DFT results

| Compound | Space group | System | Functional | Remark | Result | observed |
|---|---|---|---|---|---|---|
| In4Se3S | P3m1 | - | HSE06 | - | theoretical widest band gap in the vicinity of the Fermi level 1.265 eV; theoretical energy separation between the highest filled and lowest empty states 1.265 eV | - |
| Pt5Se7STe2 | P1 | middle pair | rVV10 | - | density of states within about 0.4 eV of the Fermi energy 0.332 states/eV per atom; pair binding energy (negative = bound) 0.024 eV | - |
| MgMoPd6 | P4/mmm | Cu substituting for Pd (next to 4 Mo and 8 Pd), 1 in 24 | r2SCAN | doubtful | energy of substitution 0.20 eV | - |
| ZrIr2Ni | P4/mmm | Hf substituting for Zr, 25% Hf | r2SCAN | - | lattice parameter a 3.926 Å; lattice parameter c 3.806 Å; doped-site bond distance d$_{avg}$, averaged over the 12 nearest neighbours 2.743 Å; change in cell volume per atom -0.280 % | - |
| InPb$_{3}$Zr$_{5}$ | P6$_{3}$/mcm, no. 193 | Cd$_{\mathrm{In}}$ center, 1/4 substitution | r2SCAN | - | density of states within about 0.4 eV of the Fermi energy 0.656 states/eV per atom | - |
| MnO$_{8}$SbSn$_{2}$ | Cmmm, no. 65 | neutral V$_{\mathrm{O}}$ center (next to 1 Mn, 1 Sb and 1 Sn), 24-atom supercell | SCAN | - | density of states within about 0.4 eV of the Fermi energy 0.034 states/eV per atom; spin polarization around the Fermi energy 99.68 %; M$_{tot}$ per cell 8 μ_B; maximum site-projected spin moment 3.670 μ_B | - |
| ferroelectric LiO$_{3}$Ta | - | Fe$_{\mathrm{Li}}$ center, 1/8 substitution | TM | doubtful: it includes the strain energy of another functional's geometry | energy of substitution 4.13 eV | - |
| Ag$_{2}$O$_{4}$W | Pnnm, no. 58 | Cd$_{\mathrm{Ag}}$ center (site 3 of 4), 1/16 substitution | HSE06 | doubtful: it relaxed to a cell whose proportions differ from the given one's by over 8% | theoretical widest band gap in the vicinity of the Fermi level 3.036 eV; theoretical energy separation between the highest filled and lowest empty states 0.000 eV | undoped Ag2O4W (Fd-3m): band gap 3.21 eV (powder, diffuse reflectance) |
| Zn8SSeTe6 | Pmm2 | neutral Te vacancy (site 2 of 3), 32-atom cell, from the pure elements | HSE06 | doubtful: it includes the strain energy of another functional's geometry | formation enthalpy 3.17 eV | - |
| CdSeTe$_{3}$Zn$_{3}$ | R3m, no. 160 | Ga$_{\mathrm{Cd}}$ center, 1/4 substitution | mBJ | - | theoretical widest band gap in the vicinity of the Fermi level 1.169 eV; theoretical energy separation between the highest filled and lowest empty states 0.000 eV | - |
| Hf$_{2}$N$_{5}$NbZr$_{2}$ | Imm2, no. 44 | - | PET-OMAD-S (machine-learned potential) | - | volume 11.4 Å3/atom | - |
| Co$_{3}$Pt$_{3}$Ti$_{2}$ | R$\bar{3}$m, no. 166 | - | PBEsol | - | K$_{0}$ 237 GPa | - |
| NaCl-type MgSe | - | Mo$_{\mathrm{Mg}}$ center, 1/27 substitution | r2SCAN | doubtful: the moment doesn't fit the electron count, so bands are partly filled on this k-mesh | theoretical widest band gap in the vicinity of the Fermi level 1.989 eV; theoretical energy separation between the highest filled and lowest empty states 0.000 eV | undoped MgSe (zinc blende, F-43m): band gap 4.05 eV (300 K) |
| Au$_{5}$In$_{2}$ | C2/c, no. 15 | (100) facet, 13.1 Å slab | HISS | doubtful | density of states within about 0.2 eV of the Fermi energy 0.271 states/eV per atom | - |
| As$_{2}$Sr$_{3}$ | Immm, no. 71 | (100) facet, 9.1 Å slab | mTASK | - | VBM depth below vacuum 2.13 eV | - |
| AlO$_{6}$Sb$_{2}$Sc | R3m, no. 160 | - | SevenNet-l3i5+D3(BJ) (machine-learned potential) | - | volume 13.0 Å3/atom | - |
| TaNb2MoW2 | C2/m | - | PET-MAD-S 1.6 (machine-learned potential) | - | S-wave velocity of the polycrystalline material 2.218 km/s; Debye temperature Θ$_{D}$ from the average sound velocity 288.7 K | - |
| CaRuAsF | P4/nmm | (100) surface, 12.1 Å film | AM05 | doubtful: it includes the strain energy of another functional's geometry | E$_{surf}$ 1.35 J/m² | - |
| CSi$_{4}$ | Imm2, no. 44 | - | PBEsol | doubtful: it relaxed to a cell whose proportions differ from the given one's by over 8% | density of states within about 0.4 eV of the Fermi energy 0.096 states/eV per atom | - |
| Ba3HfTi2O9 | P-3m1 | Ni substituting for Ti, 1 in 4 | r2SCAN+rVV10 | - | energy of substitution 8.47 eV | - |
| BaSiSr | Pnma, no. 62 | Ca$_{\mathrm{Ba}}$ center, 1/8 substitution | HSE06 | - | theoretical widest band gap in the vicinity of the Fermi level 0.413 eV; theoretical energy separation between the highest filled and lowest empty states 0.413 eV | - |
| GeTe$_{2}$ | - | (001)-cut slab, thickness of about 12 Å, with substitution of the outermost Te by Se | HSE06 | - | EA 4.75 eV | - |
| CmAs | Fm$\bar{3}$m, no. 225 | (001) facet, 11.6 Å slab | HISS | doubtful: it includes the strain energy of another functional's geometry | E$_{surf}$ 0.66 J/m² | - |
| Ag$_{5}$Br$_{2}$F$_{3}$ | C2/m, no. 12 | neutral V$_{\mathrm{Ag}}$ center (4-fold site), pure-element reservoirs, 30-atom supercell | r2SCAN+D3(BJ) | doubtful: it includes the strain energy of another functional's geometry | formation enthalpy 0.97 eV | - |